Calculated properties

Al₄Te₂SeS in P3m1
functional: GW (G₀W₀@PBE)
calculated E_g (direct): 2.074 eV

CoNiGeSi in Pmc2₁, ε_[100] = -1.5%, uniaxial
functional: DFT-PBEsol
lattice parameter a: 3.178 angstrom
lattice parameter b: 5.841 angstrom
unit-cell edge length c: 5.256 angstrom
mass per unit volume: 7.432 g/cm^3
mean nearest-neighbor separation: 2.282 angstrom
smallest first-neighbour distance of cobalt: 2.292 angstrom

YCoGa₅ in P4/mmm
functional: DFT-PBEsol
remark: doubtful: it includes the strain energy of another functional's geometry
formation energy per atom: -0.50 eV/atom

Ca2PbSn5 in Pmmm
functional: DFT-PBEsol
formation energy per atom: -0.45 eV/atom

ZrTiGe₄O₁₂ in C2
functional: rigid-ion Morse (force field)
V/N: 13.5 Å3/atom

CuGaCl4 in Cmmm, at 6 GPa
functional: LDA+U
V/N: 17.6 Å3/atom
experiment: CuGaCl4 (P-42c) at ambient pressure: volume 24.90 Å³/atom (288 K, diffraction)

cubic perovskite CaMoO₃ in Pm-3m
functional: DFT-PBE
V/N: 12.3 Å3/atom
experiment: CaMoO3 (Pnma): volume 11.84 Å³/atom (diffraction)

SrAgCrF₇ in C2
functional: PBE+U
magnetic moment per atom: 0.30 μB per atom

Ga₂InN₂Sb in P3m1
functional: DFT (LDA)
formation energy per atom: -0.15 eV/atom

Ba₂SnTiO₆ in Fm-3m, (001) biaxial strain, ε_∥ = +2%, ε_⊥ = 0
functional: PET-OMat-S+D3(BJ) (machine-learned potential)
lowest optical phonon frequency at Γ (imaginary shown as negative): 112.1 cm^-1

ZrSi5Ge6 in P3m1
functional: DFT-PBE
remark: doubtful
mean density of states in a window of roughly ±0.4 eV centred on E_F: 0.223 states/eV per atom

Mo5Ag in P2/m
functional: EAM (force field)
remark: without LO-TO splitting
highest phonon wavenumber at q = 0 (without LO–TO splitting): 271 cm^-1

Zr₂GeSiO₈ in I-4, ε_[110] = +2.4%, uniaxial
functional: PW91
calculated VBM–CBM gap: 3.64 eV

Cd₆ZnSeTe₆ in Cm
functional: MS2
calculated VBM–CBM gap: 0.91 eV

RuNiGeSi in Pm
functional: DFT-PBE
mass per unit volume: 7.910 g/cm^3
mean nearest-neighbor separation: 2.377 angstrom
lattice parameter a: 5.678 angstrom
lattice parameter b: 3.108 angstrom
unit-cell edge length c: 6.196 angstrom
cell angle beta (conventional cell): 90.12 degrees

Nb₂CN in Imm2, (010) in-plane biaxial strain of -1.5%
functional: PET-MAD-S 1.6 (machine-learned potential)
strain energy: 8.615 meV per atom
mean in-plane stress σ_∥ (positive = tensile): -8.493 GPa

CaBi₂O₄ in R3m
functional: DFT-PBE
remark: without LO-TO splitting
highest phonon wavenumber at q = 0 (without LO–TO splitting): 499 cm^-1

VTaSiGe in Pmm2, under 16 GPa pressure
functional: DFT-PBE
mean density of states in a window of roughly ±0.2 eV centred on E_F: 0.501 states/eV per atom

Co₂TcO₄ in Imma
functional: PBE+U
formation energy per atom: -1.54 eV/atom

Cd₄S₃Se in R3m, (0001) in-plane biaxial strain of +1%
functional: Stillinger-Weber (force field)
V/N: 25.9 Å3/atom

BN in P-6m2
functional: DFT (LDA)
calculated VBM–CBM gap: 4.20 eV
experiment: optical gap 6.04 eV (deep-UV cryogenic micro-photoluminescence of the exciton)

Al₂ZrO₅ in Cmcm
functional: DFT-r2SCAN
lattice parameter a: 3.633 angstrom
lattice parameter b: 9.535 angstrom
unit-cell edge length c: 10.30 angstrom
mass per unit volume: 4.193 g/cm^3
mean nearest-neighbor separation: 1.883 angstrom
smallest first-neighbour distance of aluminum: 1.816 angstrom

InGa₃Te₄ in P3m1
functional: PBE+D3(BJ)
V/N: 31.2 Å3/atom

In₂PAs in P-4m2, (001) in-plane biaxial strain of +1.5%
functional: DFT-PBE
lattice parameter a: 4.356 angstrom
unit-cell edge length c: 5.971 angstrom
mass per unit volume: 4.918 g/cm^3
mean nearest-neighbor separation: 2.626 angstrom
smallest first-neighbour distance of indium: 2.611 angstrom
largest In–ligand distance in the first coordination shell: 2.670 angstrom